{"compound": "LiNO3", "space_group": "R-3c", "method": "the RPA on the volume (on PBEsol's orbitals)", "volume by the RPA [Å³ per atom]": 9.50}
{"compound": "Ge2 Na6 O7", "space_group": "C2", "method": "the RPA on the volume (on PBEsol's orbitals)", "volume by the RPA [Å³ per atom]": 13.73}
{"compound": "simmonsite (Na2LiAlF6)", "expt.": "volume 10.65 Å³/atom (diffraction)", "method": "the RPA on the volume (on PBEsol's orbitals)", "volume by the RPA [Å³ per atom]": 10.47}
{"compound": "Cd1 Na1 O4 V1", "space_group": "Cmcm", "expt.": "volume 13.19 Å³/atom (diffraction)", "method": "the RPA on the volume (on PBEsol's orbitals)", "volume by the RPA [Å³ per atom]": 13.50}
{"compound": "Ba2 Br4 Cs3 Sb1", "space_group": "R-3m", "method": "the RPA on the volume (on PBEsol's orbitals)", "volume by the RPA [Å³ per atom]": 44.64}
{"compound": "Mo1 Na1 O6 V1", "space_group": "Cm", "method": "the RPA on the volume (on PBEsol's orbitals)", "volume by the RPA [Å³ per atom]": 12.90}
{"compound": "rubidium lead triiodide", "space_group": "Cmcm", "method": "the RPA on the volume (on PBEsol's orbitals)", "volume by the RPA [Å³ per atom]": 42.89}
{"compound": "Na1 O5 Si1 V1", "space_group": "Cc", "method": "the RPA on the volume (on PBEsol's orbitals)", "volume by the RPA [Å³ per atom]": 11.28}
{"compound": "Ba2 Bi1 I1", "space_group": "R-3m", "method": "the RPA on the volume (on PBEsol's orbitals)", "volume by the RPA [Å³ per atom]": 45.71}
{"compound": "K1 Na1 O1", "space_group": "P4/nmm", "method": "the RPA on the volume (on PBEsol's orbitals)", "volume by the RPA [Å³ per atom]": 16.50}
{"compound": "caesium telluride", "space_group": "Fm-3m", "method": "the RPA on the volume (on PBEsol's orbitals)", "volume by the RPA [Å³ per atom]": 58.09}
{"compound": "tribasic sodium phosphate", "space_group": "I-42m", "method": "the RPA on the volume (on PBEsol's orbitals)", "volume by the RPA [Å³ per atom]": 13.60}